Calculated properties

We ran rMS-RPBEl on a sheet of ZrSnS3Se (space group Pmn21) (5 layers) (remark: doubtful) and found that its E_vac − E_VBM is 6.13 eV.

We ran optB88-vdW on Ba3SiO5 (space group I4/mcm) and found that its computed largest gap near EF is 3.614 eV and its computed highest occupied to lowest unoccupied eigenvalue gap is 3.614 eV.

We ran GLLB-SC on BiSb₃Te₆ (space group Pm) and found that its effective mass of electrons is 0.12 m_e.

When neutral tin on the iodine site in Cs₂SnCl₂I₂ (space group I4/mmm) (35-atom cell, from the pure elements) is calculated with MACE-MPA-0 (machine-learned potential), the defect formation enthalpy ΔHf is 3.84 eV.

We ran HSE12s on Te substituting for I in TlBr2I (space group P63/mmc) (1 in 8) and found that its net spin magnetization integrated over the cell is 1 μ_B and its maximum atom-resolved spin moment is 0.632 μ_B.

When LaPbSbO6 (space group P312) is calculated with PBEsol, the elastic stiffness coefficient c33 is 138.8 GPa, the elastic stiffness coefficient c44 is 55.81 GPa, the Hill-averaged Poisson ratio is 0.330, the longitudinal wave speed cL in a polycrystal is 5.199 km/s, the aggregate shear-wave velocity VS is 2.622 km/s and the Debye temperature ΘD from the average sound velocity is 356.3 K.

When Cd substituting for Zn in CaRhZn (space group C2/m) (1 in 12) is calculated with r2SCAN, the N(E) within ~0.4 eV of EF is 0.526 states/eV per atom.

We ran BEEF-vdW on the Ti₂RhN (112̄0) surface (space group R3̄m) (8.7 Å film) (remark: doubtful: it includes the strain energy of another functional's geometry) and found that its E_surf is 2.18 J/m².

We ran r2SCAN on KScSe2 (space group P-3m1) and found that its E_form is -1.86 eV atom⁻¹.

When a neutral vacant iron site in RuFeTe₄ (space group P2/m) (24-atom cell, from the pure elements) is calculated with PBEsol, the defect formation enthalpy ΔHf is 1.60 eV.

We ran EAM (force field) on Ta₄W₂Mo₃ (space group P3̄m1) and found that its V/N is 16.7 A^3/atom.

When TiTeSe₄O₁₂ (space group P1̄) is calculated with PBEsol, the 50th-percentile optical transition energy is 5.671 eV.

When neutral platinum on the gold site in Pt₆AuIn (space group P4/mmm) (32-atom cell) is calculated with PBEsol, the N(E) within ~0.4 eV of EF is 0.904 states/eV per atom.

We ran r2SCAN on orthorhombic NiGe (space group Pnma) and found that its V/N is 13.3 A^3/atom. When it is measured, the volume is 13.40 Å³/atom (diffraction).

When a neutral O vacancy in LuCu2O4 (space group I41/a) (28-atom cell, from the pure elements) is calculated with PBEsol, the defect formation enthalpy ΔHf is 2.19 eV.

When the Ga₅N₂P₂Sb (112̄0) surface (space group R3m) (5.5 Å film) is calculated with r2SCAN, the E_vac − E_VBM is 4.73 eV.

When the ordered In₀.₆Ga₀.₄P₀.₆Sb₀.₄ (0 1 0) surface (space group Cm) (4.2 Å film) is calculated with HSE06, the nearest-neighbor distance averaged over all atoms is 2.447 Å, the slab thickness between the outermost nuclei is 3.644 Å and the shortest interatomic distance d_min is 2.293 Å.

When the (11-20) surface of SrAl2As2 (space group P63/mmc) (6.0 Å film) is calculated with PBEsol+D3(BJ), the workfunction is 3.73 eV.

We ran MS0 on Cd substituting for Ga in Mo2GaC MAX phase (space group P63/mmc) (1 in 8) and found that its N(E) within ~0.4 eV of EF is 0.547 states/eV per atom.

When aluminum at the tantalum position in wolframite-type GaTaO₄ (1 in 4) is calculated with r2SCAN, the computed largest gap near EF is 3.209 eV and the computed highest occupied to lowest unoccupied eigenvalue gap is 0.644 eV. When undoped GaTaO4 (P2/c) is measured, the band gap is 4.61 eV (powder, diffuse reflectance).

When Ba₂Y₂Te₃SeH₂ (space group Fmmm) is calculated with r2SCAN, the effective mass of electrons is 0.44 m_e.

When a neutral vacant strontium site in SrZnBiH (space group P3m1) (36-atom cell) is calculated with r2SCAN+SOC, the computed largest gap near EF is 0.274 eV and the computed highest occupied to lowest unoccupied eigenvalue gap is 0.000 eV.

When Zn₂Cd₄S₅Se (space group P1) is calculated with HSE06, the V/N is 24.0 A^3/atom.

We ran MVS on strontium at the potassium position in CsK₂ScP₂O₈ (space group P3̄m1) (1 in 4) and found that its maximum atom-resolved spin moment is 0.525 μ_B.